{"formula": "AlHg2CuTe4", "sg": "Pmn21", "xc": "PBEsol0", "calculated minimum vertical band gap [eV]": 1.508, "optical transition energy (median) [eV]": 4.854}
{"formula": "C2HCl5", "sg": "Pnma", "case": "+0.8% uniaxial strain along [001]", "xc": "rVV10", "calculated minimum vertical band gap [eV]": 4.163}
{"formula": "Al2Zn2N2SO", "sg": "Pm", "xc": "GGA-PBEsol", "calculated minimum vertical band gap [eV]": 0.857}
{"formula": "rock-salt YN", "case": "(110) in-plane biaxial strain of +1.6%, no out-of-plane cell relaxation", "xc": "QSGW", "calculated minimum vertical band gap [eV]": 1.907, "measured": "unstrained YN (Fm-3m): smallest direct gap = 1.45 eV (powder, optical absorption edge)"}
{"formula": "C7H16F3NO3S", "sg": "P-1", "case": "at 1 GPa", "xc": "DD-RSH-CAM", "calculated minimum vertical band gap [eV]": 11.58}
{"formula": "Ni3CaSiGe3O12", "sg": "R-3", "xc": "GGA-PBEsol", "remark": "doubtful: the cell isn't fully relaxed", "calculated minimum vertical band gap [eV]": 0.750}
{"formula": "InSbS2", "sg": "C2/m", "xc": "GGA-PBEsol", "remark": "doubtful: the gap is so narrow that the bands may be crossed or inverted", "calculated minimum vertical band gap [eV]": 0.511}
{"formula": "In4AsPSb2", "sg": "I-4", "case": "[001]–[110] shear strain: +1.5%", "xc": "r2SCAN meta-GGA", "calculated minimum vertical band gap [eV]": 0.175}
{"formula": "C2H12F6N6Ti", "sg": "C2/m", "case": "at 8 GPa", "xc": "v2-sregTM", "calculated minimum vertical band gap [eV]": 2.829}
{"formula": "Cu2InYTe4", "sg": "P2/m", "xc": "mBJ", "calculated minimum vertical band gap [eV]": 0.367}
{"formula": "Ca3SiO", "sg": "Pnma", "xc": "LC-ωPBE", "calculated minimum vertical band gap [eV]": 4.652, "measured": "band gap = 0.87 eV (powder, diffuse reflectance)"}
{"formula": "Y2TeO6", "sg": "I-42m", "xc": "rMS-RPBEl", "calculated minimum vertical band gap [eV]": 2.696}